Within rev-vdW-DF2, a free-standing 2D crystal of boron nitride (P-6m2, no. 187) (3L) is found to have an IP of 5.9 eV.

Within PBE, Ga3NAs2(11-20) surface (P3m1, no. 156) (5.6 Å thick) is found to have an IP of 4.9 eV.

Within PBE+D3, a free-standing 2D crystal of Bi2SSeTe (R3m, no. 160) (2L) (remark: doubtful) is found to have an IP of 5.8 eV.

CuPt-ordered Ga0.5In0.5As(11-20) surface (R3m, no. 160) (6.2 Å thick) was studied in optB88-vdW, where its IP equals 5.1 eV.

RbLuOS(11-20) surface (R3m, no. 160) (7.4 Å thick) was studied in PBE+D3(BJ), where its IP equals 4.3 eV.

Within HSE06, β-trisilicon tetranitride(0001) surface (7.3 Å thick) is found to have an IP of 6.6 eV.

Within r²SCAN+D3(BJ), a free-standing 2D crystal of diantimony trisulfide (C2/m, no. 12) (thickness 1 layer) is found to have an IP of 6.3 eV.

Within SCAN, Ga3PAs2(010) surface (Imm2, no. 44) (11.8 Å thick) is found to have an IP of 5.2 eV.

Within HSE06@PBE, the (11-20) surface of CdZnSSe (P3m1) (4.1 Å film) is found to have an IP of 6.8 eV.

A free-standing 2D crystal of WSSe was studied in r2SCAN (remark: doubtful), where its IP equals 5.3 eV.

Within WC, a neutral Se vacancy (3-fold site) in a sheet of Sb2Se2Te (under -1.5% of biaxial strain in its plane, 35-atom cell) (remark: doubtful) is found to have an IP of 5.1 eV.

Within HSE06@PBE, the (100) surface of stishovite (SiO2) (P42/mnm) (6.4 Å film) is found to have an IP of 10.1 eV. Experiment gives SiO2 (amorphous) an ionisation energy of 9.4 eV.

titanium(IV) oxide(001) surface (Pnma, no. 62) (13.5 Å thick) was studied in PBEsol, where its IP equals 6.6 eV. In experiments on TiO2 (P42/mnm), the ionisation energy is 7.36 eV (single crystal, (001) face, photoelectron spectroscopy).

beta-gallium sesquioxide(100) surface (6.1 Å thick) was studied in WC, where its IP equals 7.3 eV.

Within rev-vdW-DF2, a free-standing 2D crystal of alpha-germanium(II) selenide (2L) is found to have an IP of 4.7 eV. Experimentally, GeSe (orthorhombic (GeS-type, Pnma)) has an ionisation energy of 5.47 eV (photoemission).

lithium selenoindate(010) surface (Pna21, no. 33) (4.2 Å thick) was studied in HSE06@PBE, where its IP equals 6.8 eV.